Calculated properties

Formula	Symmetry	Case	Method	Heat of formation [eV/atom]	observed
CsZr3CoP2Se2	P3m1	-	DFT-r2SCAN	-1.42	-
CsLiMg2O3	Ama2	-	DFT-r2SCAN	-2.29	-
Ga2WN4	R-3	no spin	DFT-r2SCAN	-0.47	-
Y2CdSe4	Imma	-	r²SCAN+rVV10	-1.70	-
Pt2TiS6	P-3m1	-	r²SCAN+rVV10	-0.80	-
Mg15BeO16	P42/mmc	-	r²SCAN0	-2.23	-
K5TlBi4S10	R-3m	-	r²SCAN+rVV10	-0.91	-
CsAgTe	P213	-	DFT-r2SCAN	-0.76	-
LiWN2	P63/mmc	-	DFT-r2SCAN	-0.69	-
Mg31SnO32	Pm-3m	-	DFT-r2SCAN	-2.89	-
La3NiAlO7	P63	-	r²SCAN+U	-3.29	-
Li2Cu2SiTe3Se	Pnma	-	DFT-r2SCAN	-0.52	-
CsKZn2O3	Cm	-	DFT-HSE06	-1.34	-
Sc4C2SCl	R-3m	-	DFT-r2SCAN	-1.49	-
InNbO3	P2/c	-	DFT-PBEsol	-2.08	-
BeIn15As15Se	R3m	-	HSEsol	-0.27	-
RhAl	P213	-	DFT-r2SCAN	-0.98	RhAl (Pm-3m): formation enthalpy -1.102 eV/atom (powder, direct synthesis calorimetry)
Ga4RhN5	P-4m2	-	DFT-r2SCAN	-0.39	-
Be3AsN	R3c	-	DFT-r2SCAN	-0.27	-
CaTi2O5	Cmmm	-	DFT-HSE06	-3.15	-
SrY2Sc7As2S8	C2/m	-	DFT-r2SCAN	-2.05	-
tetragonal DyNbO4	-	-	DFT-r2SCAN	-3.48	-
GaCrMo2O8	Cm	-	r²SCAN+U	-2.06	-
kappa-Hf9Os4B	-	-	DFT-r2SCAN	-0.44	-
Ti2BO	P-6m2	-	DFT-r2SCAN	-1.81	-
Ti2Pt3AuAl14	Amm2	-	DFT-r2SCAN	-0.67	-
La3Sc2Si3O9N3	R-3c	-	DFT-HSE06	-2.83	-
Zr2MnAl3	R-3m	-	DFT-r2SCAN	-0.54	-
half-Heusler MgNiSb	F-43m	-	HSEsol	-0.51	-
Ba4N2I	P2/m	-	r²SCAN+rVV10	-0.97	-
Ba20OTe19	Cc	-	r²SCAN+rVV10	-2.12	-
Ga2SnO4	Ama2	-	DFT-r2SCAN	-1.82	-